Simulation summary

compound	space group	case	theory	remark	result	measured
antiperovskite Sr3PbO	Pm-3m	+2% biaxial strain in the (110) plane	r²SCAN+rVV10	-	mean atomic volume 28.0 Å³ per atom	unstrained Sr3PbO (Pm-3m): volume = 27.32 Å³/atom (diffraction)
triclinic AlInNa2SeS3	#1	-	PET-OMAD-S (machine-learned potential)	-	aggregate shear-wave velocity VS 1.683 km/s; ΘD (elastic) 193.0 K	-
RhPt2Zn3	P4/mmm	-	r²SCAN+rVV10	-	ΔEf -0.57 eV atom⁻¹	-
GaAl7N8	Cmmm	+1% biaxial strain in the (001) plane	PET-OMat-S (machine-learned potential)	-	mean atomic volume 8.7 Å³ per atom	-
cubic InScFr2I6	#225	-	SOGGA11	-	mean electronic dielectric constant ε∞ 3.028; polarization-averaged long-wavelength refractive index 1.740; refractive index difference ne − no 0.000	-
rhombohedral AlGaP2	#166	+3% biaxial strain parallel to (0001), zero out-of-plane strain	PET-OMAD-S (machine-learned potential)	without LO-TO splitting	highest phonon wavenumber at q = 0 (without LO–TO splitting) 429 cm-1	-
LaIn2BiS4	P2/m	-	PBEsol	-	ΔEf -0.89 eV atom⁻¹	-
half-Heusler IrHfAs	-	-	r2SCAN	-	highest zone-center phonon frequency of the computed cell 215.1 cm-1	-
trigonal Al2ZrSr2BaO9	#164	-	HSE06	-	ΔEf -2.77 eV atom⁻¹	-
hexagonal TiGe	#194	-	TM	-	mean atomic volume 17.5 Å³ per atom	-
rhombohedral Al8Ti3Y	#160	-	MACE-MPA-0 (machine-learned potential)	-	bulk elastic modulus 118 GPa	-
tetragonal Mg2NaCsAs2	#99	-	PBEsol	-	mean atomic volume 28.3 Å³ per atom	-
tetragonal InAgMg2Se4	#121	at 3 GPa	r²SCAN+D4	-	mean electronic dielectric constant ε∞ 5.612; polarization-averaged long-wavelength refractive index 2.369	-
tetragonal Ga2GeSe	#122	-	PBEsol+D3(BJ)	-	electron effective mass m* 0.03 m_0	-
rhombohedral PtRu3Lu2	#166	-	HSE06	-	density of states within about 0.2 eV of the Fermi energy 0.385 states/eV per atom	-
orthorhombic CuRu4Ta3	#47	under uniaxial strain of +1.5% in the [001] direction	HSE06	without LO-TO splitting	highest phonon wavenumber at q = 0 (without LO–TO splitting) 236 cm-1	-
orthorhombic YGe3	#63	under uniaxial strain of +2% in the [010] direction	r2SCAN	-	density of states within about 0.2 eV of the Fermi energy 0.280 states/eV per atom; strain energy per atom 3.243 meV/atom; uniaxial stress σ (positive in tension) 2.469 GPa	-
rhombohedral PtNiF6	#148	(10-10) biaxial strain, ε = -0.75%	PBEsol+DMFT	-	largest persistent d-electron local moment in the paramagnet 1.915 μB; maximum short-time (τ = 0) d-shell moment 1.940 μB	-
monoclinic In3Ge2Bi2	#12	-	HSE12s	-	mean atomic volume 28.3 Å³ per atom	-
Li3Sc3Ag3AlGa2	Imm2	-	MACE-MPA-0 (machine-learned potential)	-	modulus of rigidity (Hill average) 30.84 GPa; Young's modulus (Voigt–Reuss–Hill average) 80.80 GPa; highest zone-center phonon frequency of the computed cell 377.9 cm-1; enthalpy of mixing ΔH_mix from the F-43m end members LiScAgAl and LiScAgGa 1.079 meV/atom; Poisson's ratio νH in the Hill approximation 0.310; longitudinal wave velocity of the polycrystalline aggregate 4.606 km/s	-
cubic OsLaNaH6	#216	-	r²SCAN+rVV10+SOC	-	hole effective mass (harmonic mean over directions) 2.818 m_0	-
trigonal Pb7Ge9	#156	-	r2SCAN	-	ΔEf 0.26 eV atom⁻¹	-
Ba2AgCu2	R-3m	-	PET-MAD-S 1.6 (machine-learned potential)	-	second-order elastic constant C44 2.32 GPa; Poisson's ratio νH in the Hill approximation 0.344	-
tetragonal SnZrS4	#82	-	TASK	-	computed energy band gap 2.25 eV	-